Ni2AuAl (P4/mmm) (on the lattice of Ni2AuGa) was studied in OFR2, where its magnetic moment equals 0.0 μ_B/atom.

WNbC2 (Pmm2, No. 25) was studied in DFT-PBEsol (remark: without LO-TO splitting), where its highest phonon wavenumber at q = 0 (without LO–TO splitting) equals 647 cm^-1.

Within DFT-r2SCAN, HfSn2O6 (P-31m, No. 162) (+1.2% uniaxial strain along [0001]) is found to have an a-axis lattice constant of 5.237 Å, a c of 4.603 Å, a volumetric mass density of 7.774 g/cc, an avg. NN distance rNN of 2.073 Å, a shortest bond length from Sn to its first coordination sphere of 2.068 Å and a d_max from Sn to its first coordination shell of 2.068 Å.

RhAgTe4 (P2/m, No. 10) was studied in r²SCAN+rVV10, where its electronic density of states near the Fermi level (within about 0.4 eV) equals 0.351 states/eV per atom.

W3Mo5 (P4/mmm, No. 123) (on the lattice of W3Cr5) was studied in DFT-HSE06, where its calculated band gap equals 0.0 eV.

Within MACE-MPA-0 (machine-learned potential), scheelite-type hafnium silicate (+2.4% biaxial strain in the (110) plane, other dimensions held) is found to have a strain energy Es of 16.49 meV/atom and an avg. in-plane stress (+ = tension) of 10.38 GPa.

CuSnCl6 (R-3) was studied in DFT-r2SCAN, where its ΔEf equals -0.9 eV/atom.

ThSi2-type yttrium disilicide (I4_1/amd, No. 141) (+1.5% uniaxial strain along [100]) was studied in r²SCAN+D3(BJ)-ATM+SOC, where its cell volume per atom equals 19 Å^3/atom. Experiment gives unstrained YSi2 (P6/mmm) a volume of 17.53 Å³/atom (diffraction).

Within DFT-r2SCAN, Cd3MgSe4 (R3m, No. 160) is found to have a ΔEf of -0.9 eV/atom.

Within DFT-r2SCAN, InAl3N3As (R3m, No. 160) (+1.5% biaxial strain in the (0001) plane) is found to have an a-axis lattice constant of 3.435 Å, a c of 34.27 Å, a volumetric mass density of 4.448 g/cc, an avg. NN distance rNN of 2.008 Å, a shortest bond length from Al to its first coordination sphere of 1.853 Å and a d_max from Al to its first coordination shell of 2.052 Å.

Within RPA@r²SCAN, Sn2SSe2Te (P3m1, No. 156) is found to have a ΔEf of -0.4 eV/atom.

Within DFT (LDA), CaAg2In (Fm-3m, No. 225) is found to have a ΔEf of -0.3 eV/atom.